orthorhombic La₃Pd [Pnma] | r2SCAN | reflectance (λ = 450 nm) 56 % | reflectance (λ = 550 nm) 66 % | reflectance (λ = 633 nm) 69 % | reflectance (λ = 650 nm) 69 %
cubic CuAgAuZn [F4̄3m] | r2SCAN | bulk modulus B0 134 GPa
AgTi2(AsO4)3 [R-3c] | r2SCAN shifted to the HSE06 gap | refractive index extrapolated to infinite wavelength 1.89 | ion-clamped dielectric constant 3.55 | real refractive index (589 nm) 1.94 | birefringence in the long-wavelength limit 0.040 | 589 nm birefringence 0.048 | V-number 23
monoclinic Sc₄Bi₂AsSe [P2/m] | r2SCAN | reflectance (λ = 450 nm) 44 % | reflectance (λ = 550 nm) 42 % | reflectance (λ = 633 nm) 39 % | reflectance (λ = 650 nm) 38 %
tetragonal AgTe₃ [I4/mmm] | r2SCAN+rVV10 | cell volume per atom 28 Å^3/atom; vs measured: AgTe3 (R3m): volume 28.44 Å³/atom (diffraction)
trigonal RbPbInCl₆ [P3̄1c] | r2SCAN+rVV10 shifted to the HSE06 gap | n⊥c (λ = 589 nm) 1.81 | RI at 589 nm (along c) 1.76
SrPtGe [P213] | r2SCAN | DOS(EF) 0.18 per eV per atom
monoclinic C₁₃H₈Cl₂O [C2/c] | r2SCAN+rVV10 | number of electrons in occupied 2p states per C atom 2.8 | normalized first moment of the occupied C 2p projected density of states about the VBM -4.49 eV | number of electrons in occupied 1s states per H atom 0.7 | normalized first moment of the occupied H 1s projected density of states about the VBM -5.50 eV | number of electrons in occupied 2p states per O atom 4.6 | normalized first moment of the occupied O 2p projected density of states about the VBM -2.84 eV
tetragonal Ba₃LaZn₄ [P4/mmm] | r2SCAN | λ at the reflectance dip 740 nm | reflectivity at the dip 56 %
monoclinic Y₃Au₄Al₂ [C2/m] | r2SCAN | ρλ figure of merit along the worst transport axis 29.8 ×10⁻¹⁶ Ω m²
tetragonal RaFeBr₄ [I4₁22] | r2SCAN+U+rVV10 | ΔHf -1.6 eV atom⁻¹
orthorhombic VZn [Cmme] | r2SCAN | magnetic moment 0.0 Bohr magnetons per atom
CuP2 [P21/c] | r2SCAN | stiffness matrix element C46 -14.0 GPa
cubic RhCu₃ [Pm3̄m] | r2SCAN | ΔHf 0.0 eV atom⁻¹
tetragonal PbAcInCl₆ [P4₂nm] | r2SCAN+rVV10 | cell volume per atom 36 Å^3/atom
V2Co2Pd [P4/mbm] | r2SCAN | interband imaginary permittivity ε″ at 0.5 eV 63 | interband imaginary permittivity ε″ at 0.75 eV 66 | interband imaginary permittivity ε″ at 1 eV 49 | interband imaginary permittivity ε″ at 1.25 eV 38 | interband imaginary permittivity ε″ at 1.5 eV 37 | interband imaginary permittivity ε″ at 2 eV 38
triclinic C₂₄H₁₈N₁₀O₁₀ [P1̄] | r2SCAN+rVV10 | ΔHf -0.1 eV atom⁻¹
monoclinic Zn₂Se₃O₈ [C2/c] | r2SCAN | average Bader charge of Zn 1.42 e | average Bader charge of Se 2.08 e | average Bader charge of O -1.13 e
tetragonal CrRh₂Pd [P4/mmm] | r2SCAN | computed VBM–CBM gap 0.0 eV
MnFe15 [Pm-3m] | r2SCAN | volume-specific absorption cross-section σ_abs/V of a small sphere in H₂O (400–700 nm) 15 μm²/μm³ | volume-specific absorption cross-section σ_abs/V of a small sphere in H₂O (700–1350 nm) 4.0 μm²/μm³
Nd3NiGa10 [Pmmm] | r2SCAN | interband imaginary permittivity ε″ at 0.5 eV 37 | interband imaginary permittivity ε″ at 0.75 eV 30 | interband imaginary permittivity ε″ at 1 eV 32 | interband imaginary permittivity ε″ at 1.25 eV 29 | interband imaginary permittivity ε″ at 1.5 eV 28 | interband imaginary permittivity ε″ at 2 eV 27
monoclinic Pt₃CuGa [C2/c] | r2SCAN | bulk modulus B0 216 GPa
hexagonal FePd₅ [P6̄2m] | r2SCAN | DOS(EF) 0.64 per eV per atom
orthorhombic Fe₃Zn [Cmmm] | r2SCAN | stiffness matrix element C44 28.2 GPa | stiffness matrix element C55 108 GPa | stiffness matrix element C66 113 GPa
wurtzite MnO | r2SCAN+U | separation of the two highest valence bands in the VBM spin channel 0.00 eV
tetragonal Sr₃Mg₂Zn [P4/mmm] | r2SCAN | Sr-4d N(EF) per eV per Sr atom 0.95 | Zn-3d N(EF) per eV per Zn atom 0.005
monoclinic C₁₀H₈Br₂N₂Pb [C2/c] | r2SCAN+rVV10 | cell volume per atom 13 Å^3/atom; vs measured: volume 13.90 Å³/atom (293 K, diffraction)
triclinic AgPH₂S₄ [P1] | r2SCAN | principal EFG component Vzz at the Ag site -4.14 ×10²¹ V/m² | asymmetry parameter of the electric field gradient at Ag 0.67 | principal EFG component Vzz at the P site -5.08 ×10²¹ V/m² | asymmetry parameter of the electric field gradient at P 0.66
BaSrZn2O2Te2 [P3m1] | r2SCAN | number of electrons in occupied 5s states per Te atom 1.9 | normalized first moment of the occupied Te 5s projected density of states about the VBM -10.73 eV | number of electrons in occupied 5p states per Te atom 5.2 | normalized first moment of the occupied Te 5p projected density of states about the VBM -2.05 eV
orthorhombic SrCaRh₂Zn [Imm2] | r2SCAN | average atomic basin volume of strontium from Bader analysis 18.7 Å³ | average atomic basin volume of calcium from Bader analysis 14.5 Å³ | average atomic basin volume of rhodium from Bader analysis 27.0 Å³ | average atomic basin volume of zinc from Bader analysis 19.0 Å³
orthorhombic Sr₄Ni [Cmce] | r2SCAN+rVV10 | bulk modulus B0 16 GPa
hexagonal ZrTaNi₆ [P6̄m2] | r2SCAN | real permittivity ε′ at 633 nm 12 | imaginary part of the dielectric function at 633 nm 33